{"compound": "B₄AlP₃As₂", "space_group": "Imm2", "method": "PET-OMAD-S (machine-learned potential)", "lowest optical phonon at the zone centre (negative if imaginary) [cm⁻¹]": 124.5}
{"compound": "Cs2NaScCl6 double perovskite", "space_group": "Fm-3m", "system": "+1% biaxial strain in the (001) plane", "method": "rSCAN", "energy relative to the unstrained cell [meV/atom]": 0.182, "mean in-plane stress, positive in tension [GPa]": 0.499}
{"compound": "CrAs₂ (chromium diarsenide)", "space_group": "Cmc2₁", "method": "DFT-r2SCAN", "volume [Å³/atom]": 15.3}
{"compound": "Sc2Rh4ZnAl", "space_group": "P4/mmm", "method": "DFT-r2SCAN", "bulk modulus [GPa]": 173}
{"compound": "CaAsP₂", "space_group": "P-1", "method": "PET-OMAD-S (machine-learned potential)", "volume [Å³/atom]": 20.8}
{"compound": "Pt₃Ni₄Cu", "space_group": "I4/mmm", "method": "DFT-PBEsol", "density of states within about 0.2 eV of the Fermi level [states/eV per atom]": 1.555, "spin polarisation near the Fermi level [%]": -49.93, "largest spin moment on one atom [μB]": 0.610, "magnetocrystalline anisotropy (positive for an easy axis) [meV/atom]": 0.525, "magnetocrystalline anisotropy per volume (positive for an easy axis) [MJ/m³]": 6.788, "orbital moment of the most magnetic element [μB]": 0.026}
{"compound": "CsTlVF₂Br₄", "space_group": "I-4m2", "method": "DFT-HSE06", "largest spin moment on one atom [μB]": 1.002}
{"compound": "LaMnSb₂", "space_group": "P4/nmm", "method": "DFT-PBEsol", "density [g/cm³]": 7.356, "mean distance to the nearest neighbour [Å]": 2.920, "lattice constant a [Å]": 4.304, "lattice constant c [Å]": 10.66, "mean distance from the La site to its 12 nearest neighbours [Å]": 3.374}
{"compound": "C₂H₆Mg", "space_group": "P2₁/c", "method": "HSE06+D3(BJ)", "volume [Å³/atom]": 8.2}
{"compound": "Sc10CoRu", "space_group": "P-1", "method": "DFT-HSE06", "magnetic moment [μB/atom]": 0.05}
{"compound": "K2Li2CuPdS4", "space_group": "Cm", "method": "BEEF-vdW", "remark": "doubtful: it includes the strain energy of another functional's geometry", "formation energy [eV/atom]": -0.87}
{"compound": "PuIn₂", "space_group": "Cmmm", "method": "DFT-PBEsol", "remark": "not the ground state", "density [g/cm³]": 11.07, "mean distance to the nearest neighbour [Å]": 3.008, "lattice constant a [Å]": 5.076, "lattice constant b [Å]": 8.831, "lattice constant c [Å]": 3.171, "mean distance from the In site to its 11 nearest neighbours [Å]": 3.198}
{"compound": "MnIr3Al2", "space_group": "P4/mmm", "method": "DFT (LDA)", "remark": "not the ground state", "magnetic moment [μB/atom]": 0.70}
{"compound": "CaZn₅O₆", "space_group": "P3m1", "method": "DFT-PBEsol", "volume [Å³/atom]": 12.6}
{"compound": "Tl₂TaSBr₅", "space_group": "I4mm", "method": "DFT-r2SCAN", "remark": "doubtful", "hole mass (harmonic mean over directions) [m_e]": 1.363}
{"compound": "SnVS₃Se", "space_group": "Pm", "method": "r2SCAN+rVV10", "formation energy [eV/atom]": -0.71}
{"compound": "CaB₂Se₄", "space_group": "Cccm", "system": "using the CaB₂S₄ cell parameters", "method": "DFT-PBEsol", "shear modulus (Hill average) [GPa]": 44.53, "Young's modulus (Hill average) [GPa]": 114.3, "Poisson's ratio (Hill average)": 0.283, "longitudinal speed of sound in a polycrystal [km/s]": 5.344, "transverse speed of sound in a polycrystal [km/s]": 2.940}
{"compound": "wurtzite ZnO", "space_group": "P63mc", "measured": "volume 11.90 Å³/atom (293 K, diffraction)", "method": "PET-OMat-S+D3(BJ) (machine-learned potential)", "volume [Å³/atom]": 12.1}
{"compound": "Ni₅AuIn₉", "space_group": "P31m", "method": "AM05", "density of states within about 0.4 eV of the Fermi level [states/eV per atom]": 0.305}
{"compound": "NaFeCr2O8", "space_group": "C2/m", "method": "DFT-PBEsol", "volume [Å³/atom]": 13.4}
{"compound": "CaGeAs₂O₈", "space_group": "C2/m", "method": "SevenNet-l3i5 (machine-learned potential)", "formation energy [eV/atom]": -1.66}
{"compound": "Sn₃Ge₂Si₇", "space_group": "P3m1", "system": "ε_biax = +2% in the (11-20) plane, all other strains zero", "method": "MACE-MPA-0 (machine-learned potential)", "energy relative to the unstrained cell [meV/atom]": 9.638, "mean in-plane stress, positive in tension [GPa]": 2.990}
{"compound": "ordered FeSi₄As₁.₅P₂.₅", "space_group": "P1", "system": "P1 configuration, 47% heteroatomic pairs", "method": "DFT-HSE06", "calculated band gap [eV]": 1.78}
{"compound": "SrAg₄", "space_group": "I4/mmm", "system": "(100) in-plane biaxial strain of +1.6%", "method": "DFT-PBEsol", "volume [Å³/atom]": 22.3}